Crystal & Space group & experimental value & Functional & Remark & Net moment [μB/atom] \\
\hline
L21 SnCo2Fe & - & SnCo2Fe (Fm-3m): saturation moment per atom 1.295 μB (film, 5 K, magnetometry) & r2SCAN+rVV10 & - & 1.5 \\
Fe7Co & Fm-3m & - & GGA-PBEsol & doubtful & 0.3 \\
CuFe3 & P6_3/mmc & - & MVS & - & 2.1 \\
SnMn3 & Pm-3m & - & HSE & not the ground state & 3.3 \\